| Formula | Symmetry | System | Method | Remark | Result | lab value |
|---|---|---|---|---|---|---|
| InN₃Sc₂ | P4/mmm, No. 123 | [001] axis strained uniaxially by +4.5% | DFT-PBEsol | - | lowest zone-center optical phonon frequency (negative if imaginary) 78.09 cm^-1 | - |
| PbSe | - | atomically thin sheet, isotropic in-plane strain of -1% | DFT-PBEsol | - | EA 3.22 eV | - |
| InN₃ScY | Cmcm, No. 63 | - | DFT-PBEsol | - | theoretical energy gap 0.53 eV | - |
| ordered Hf₀.₅Ti₀.₅O₂ | Pmc2₁, No. 26 | -0.75% (100) biaxial strain | DFT-PBEsol | - | orientationally averaged effective hole mass (harmonic average) 3.947 m_e; strain energy 0.468 meV per atom; mean biaxial stress (tension positive) -0.529 GPa | - |
| ordered Sn₀.₅Ge₀.₅Se | R3̄m, No. 166 | +0.5% (0001) biaxial strain | DFT-r2SCAN | - | volume per atom 24.8 Å^3/atom | - |
| CoMnNi₃Pd₃ | P4̄m2, No. 115 | [001] axis strained uniaxially by +2% | DFT-PBEsol | - | net magnetization 1.07 μB/atom | - |
| CMgN₂ | R3̄m, No. 166 | - | DFT-PBE | - | orientationally averaged effective hole mass (harmonic average) 1.218 m_e | - |
| Al3PAsSb | Cm | - | DFT-PBEsol | - | E_form -0.35 eV/atom | - |
| Mg₃Pd₅ | Pbam, No. 55 | - | DFT-PBE | - | volumetric mass density 7.933 g cm⁻³; avg. NN distance r_NN 2.683 Å; unit cell dimension a 5.517 Å; lattice parameter b 10.77 Å; c lattice constant 4.264 Å; mean bond length between the Mg site and its 12 nearest neighbours 2.848 Å | a = 5.427, b = 10.588, c = 4.13 Å (powder X-ray diffraction, on the paper's own axes) |
| O₇ScSi₂Y | C2/m, No. 12 | 67% unlike-species pairs, C2 ordering | DFT-PBE | doubtful: it includes the strain energy of another functional's geometry | E_form -3.17 eV/atom | - |
| AsFMgZn | P3m1, No. 156 | at p = 6 GPa | DFT-PBE | - | volume per atom 18.9 Å^3/atom | - |
| ordered CuIn₀.₅Al₀.₅O₂ | P2/m, No. 10 | - | DFT-PBE | - | volume per atom 12.2 Å^3/atom | - |
| AgH₂AlCO₅ | Imma, No. 74 | - | PBE+D3(BJ) | - | electron effective mass m* 0.56 m_e | - |
| NbO₈RuTa₂ | Cmmm, No. 65 | constrained to the RuIr₂NbO₈ lattice | DFT (LDA) | - | density of states N(E) averaged over approximately E_F ± 0.4 eV 0.366 states/eV per atom | - |
| CdZn3S4 | P-43m | - | DFT-PBEsol | - | static dielectric constant 9.3 | - |
| AgCu₃Ni₂ | Pm, No. 6 | +2.4% (001) biaxial strain | EAM (force field) | - | strain energy 6.958 meV per atom; mean biaxial stress (tension positive) 3.453 GPa | - |